DFT results

(010)-oriented Mn<sub>3</sub>As<sub>2</sub> surface (space group C2/m), 6.9 Å thick film; GGA-PBEsol; work function 4.48 eV
(10-10)-oriented alpha-Ta<sub>2</sub>C surface, 5.4 Å thick film; GGA-PBE; work function 3.70 eV
1T'-MoTe<sub>2</sub>, atomically thin sheet, number of layers: 1; DFT-LDA; work function 4.69 eV [observed: MoTe2 (1T' (monoclinic), P21/m): work function 4.5 eV (film, UPS)]
(11-20)-oriented Hg<sub>2</sub>Na surface (space group P6/mmm), 10.3 Å thick film; GGA-PBE; work function 3.62 eV
tetragonal LaC2 (space group I4/mmm), (001) surface, 16.3 Å film; WC; work function 4.10 eV
EuRh₂As₂(100) slab (space group I4/mmm, No. 139), 4.0 Å thick film; r²SCAN; work function 4.63 eV
RuCo2 (space group P-3m1), (0001) surface, 18.7 Å film; vdW-DF-C09; work function 4.89 eV
(100)-oriented WGeSi surface (space group I4mm), 6.6 Å thick film; GGA-PBE; work function 4.85 eV
InAl2P3 (space group P3m1), sheet, 1 layer; r²SCAN (remark: doubtful); work function 5.62 eV
orthorhombic NiGe (space group Pnma), (010) surface, 8.6 Å film; r²SCAN; work function 4.74 eV
(110)-oriented Co<sub>3</sub>Fe surface (space group Pmmm), 4.0 Å thick film; GGA-PBEsol; work function 5.03 eV
(10-10)-oriented β-BiKS<sub>2</sub> surface, 6.0 Å thick film; r²SCAN; work function 2.86 eV
(100)-oriented RuWN surface (space group P4/nmm), 4.2 Å thick film; r²SCAN; work function 4.64 eV
(10-10)-oriented WN surface (space group P6<sub>3</sub>mc), 5.1 Å thick film; GGA-PBE; work function 4.92 eV [observed: WN (phase not stated): work function 5 eV (capacitor top electrode material)]
(10-10)-oriented In surface (space group P6<sub>3</sub>/mmc), 8.6 Å thick film; PBE+rVV10L; work function 3.90 eV [observed: In (I4/mmm): work function 4.12 eV]
(111)-oriented fcc Au surface, 9.4 Å thick film; PBEsol+D3(BJ); work function 5.29 eV [observed: work function 5.26 eV (fcc, single crystal, (111) face)]